Calculated properties

tetragonal SrCu<sub>4</sub>Sn<sub>2</sub> [#140], +2.4% biaxial strain in the (001) plane, other dimensions held / HSE12s / D(E) averaged from about 0.4 eV below to about 0.4 eV above E<sub>F</sub> 0.259 states/eV per atom / mean in-plane normal stress in the tension-positive convention 3.454 GPa
tetragonal Ir<sub>2</sub>PtNi [#123] / rVV10 / ΔE<sub>f</sub> 0.1 eV per atom
trigonal BaVSbO<sub>6</sub> [#149], on the lattice of BaTaSbO6 / DFT (r2SCAN) / calculated energy gap 1.7 eV
monoclinic Fe<sub>3</sub>Al<sub>4</sub> [#12] / PBEsol+DMFT / max. long-lived d moment (PM state) 1.025 Bohr magnetons / largest instantaneous d-shell magnetic moment 1.982 Bohr magnetons / quasiparticle mass enhancement factor m*/m<sub>b</sub> 2.438
orthorhombic PbH<sub>3</sub>Br [#36] / HSE06+D3 / calculated lowest direct bandgap 4.423 eV / directional harmonic mean hole mass ⟨1/m<sub>h</sub>*⟩⁻¹ 1.250 m₀
tetragonal Ag<sub>4</sub>InSnSb<sub>2</sub> [#115] / rMS-RPBEl / ΔE<sub>f</sub> 0.1 eV per atom
monoclinic Mn<sub>2</sub>Ir [#12] / DFT (PBEsol) / D(E) averaged from about 0.2 eV below to about 0.2 eV above E<sub>F</sub> 0.996 states/eV per atom
hexagonal Zr<sub>3</sub>IrCoNiAl<sub>3</sub> [#174], +1.2% biaxial strain in the (0001) plane / SevenNet-0 (machine-learned potential) / total energy per atom referenced to zero strain 0.520 meV/atom / mean in-plane normal stress in the tension-positive convention 0.401 GPa
monoclinic C<sub>6</sub>H<sub>4</sub>ClNO [#4] / rVV10 / volume 11 Å^3/atom
hexagonal Ti<sub>3</sub>Cu<sub>2</sub>In<sub>3</sub> [#189], -0.8% biaxial strain in the (0001) plane / DFT (PBEsol) / volume 17 Å^3/atom
triclinic C<sub>6</sub>H<sub>3</sub>I<sub>2</sub>NO<sub>3</sub> [#2] / rVV10 (remark: doubtful) / electron effective mass m* 3.63 m₀
AgAu2Sb [Pmmm] / DFT (PBEsol) / volume 21 Å^3/atom
tetragonal BeCaTe<sub>2</sub> [#122] / DFT (r2SCAN) / calculated lowest direct bandgap 2.179 eV
monoclinic C<sub>6</sub>H<sub>4</sub>N<sub>2</sub>O [#14] / r²SCAN+D3(BJ) / volume 10 Å^3/atom; vs lab value: volume = 10.66 Å³/atom (295 K, diffraction)
LuCr4C4 [I4/m] / SevenNet-0 (machine-learned potential) / volume 10 Å^3/atom
TiSiC2 [P63mc] / DFT (r2SCAN) / volume 12 Å^3/atom